Computed values

[PBEsol] Ca2MgS3 (calcium magnesium sulfide) (space group Immm), (001) face, 11.6 Å thick: computed lowest direct bandgap = 2.458 eV
[LDA (VWN)] At2Pb (space group R-3m), 2D sheet, 2 layers thick: computed lowest direct bandgap = 1.805 eV
[r2SCAN+D3(BJ)-ATM] In2O8SnTe(010) surface (space group Cmmm), 10.5 Å thick: computed lowest direct bandgap = 1.658 eV
[HSE06] GaI2 (gallium iodide) (space group C2), (100) face, 20.6 Å thick: computed lowest direct bandgap = 3.409 eV
[PBEsol+D3(BJ)] LaInOSe2 (space group P4/nmm), (100) surface, 4.1 Å film: computed lowest direct bandgap = 1.711 eV
[rVV10] STeW (space group Pmma): computed lowest direct bandgap = 0.946 eV
[HSEsol] Ca2MoO5 (calcium molybdenum oxide) (space group C2), (100) face, 4.3 Å thick: computed lowest direct bandgap = 4.090 eV
[TM] Ba2FO3Y(100) surface (space group P4/nmm), 8.7 Å thick: computed lowest direct bandgap = 2.443 eV
[HISS] AgInP2Se6 (space group P-31c), 2D sheet, 2 layers thick: computed lowest direct bandgap = 2.330 eV, hole conductivity effective mass (directional harmonic mean) = 0.579 m0
[r2SCAN] Hf-Fe-Rh-Al compound HfFeRhAl (space group F-43m): computed lowest direct bandgap = 0.296 eV
[HSE06] MgCd2O3 (magnesium cadmium oxide) (space group Cc): computed lowest direct bandgap = 2.008 eV
[HSEsol] ordered Ge0.5Si0.5O2(010) surface (space group Cmmm), 15.3 Å thick: computed lowest direct bandgap = 4.391 eV
[HSEsol] Br2HK (space group P63/mmc): computed lowest direct bandgap = 5.582 eV
[HSE06] KBaSb (potassium barium antimonide) (space group F-43m), (110) face, 17.3 Å thick: computed lowest direct bandgap = 1.474 eV
[HSE06] CsInBr2 (cesium indium bromide) (space group C2/c), (001) face, 6.7 Å thick: computed lowest direct bandgap = 3.100 eV
[TPSS] CsPbI3 (cesium lead iodide) (space group Cmcm), (110) face, 9.0 Å thick: computed lowest direct bandgap = 2.737 eV
[HSE06] Ba2HfS2Se2(100) surface (space group I4/mmm), 9.8 Å thick: computed lowest direct bandgap = 2.305 eV
[HSE06] ordered CdS0.75Se0.25(010) surface (space group C2/m), 7.7 Å thick: computed lowest direct bandgap = 1.068 eV
[SCAN] Cs2H6Si (space group Fm-3m): computed lowest direct bandgap = 3.125 eV
[PBEsol] La2AsSb (space group P63/mmc), (11-20) surface, 6.6 Å film (remark: doubtful: the gap is so narrow that the bands may be crossed or inverted): computed lowest direct bandgap = 0.088 eV
[GW (G₀W₀@r2SCAN)] hexagonal BaBr2: computed lowest direct bandgap = 5.820 eV
[r2SCAN+rVV10] SnSiO4 (space group Cmmm), (010) surface, 12.9 Å film: computed lowest direct bandgap = 2.214 eV
[r2SCAN+rVV10] BaPdO3 (barium palladium oxide) (space group C2/m): computed lowest direct bandgap = 2.045 eV
[HISS] CdHg2Zn2Se5 (cadmium mercury zinc selenide) (space group I-4m2): computed lowest direct bandgap = 1.281 eV, hole conductivity effective mass (directional harmonic mean) = 0.230 m0
[r2SCAN] Fr2PdH6 (francium palladium hydride) (space group Fm-3m), (110) face, 9.6 Å thick: computed lowest direct bandgap = 3.735 eV
[HISS] MgPdF6 (magnesium palladium fluoride) (space group R-3): computed lowest direct bandgap = 5.291 eV
[HSE06] Ga5N2P3(100) surface (space group Imm2), 3.6 Å thick: computed lowest direct bandgap = 3.361 eV
[LDA] BaMgF4 (space group Cmc21): computed lowest direct bandgap = 6.748 eV [measured: optical gap 9.5 eV (absorption onset from transmission and excitation spectra)]
[LDA] CaAuAs (calcium gold arsenide) (space group P63mc), (11-20) face, 4.4 Å thick: computed lowest direct bandgap = 0.660 eV
[HISS] BrHK2O(010) surface (space group P21/m), 4.2 Å thick: computed lowest direct bandgap = 5.430 eV
[r2SCAN+rVV10] AgOSeY(11-20) surface (space group R-3m), 3.9 Å thick: computed lowest direct bandgap = 1.717 eV
[HSE12] CuPdBiSe3 (space group P212121): computed lowest direct bandgap = 1.495 eV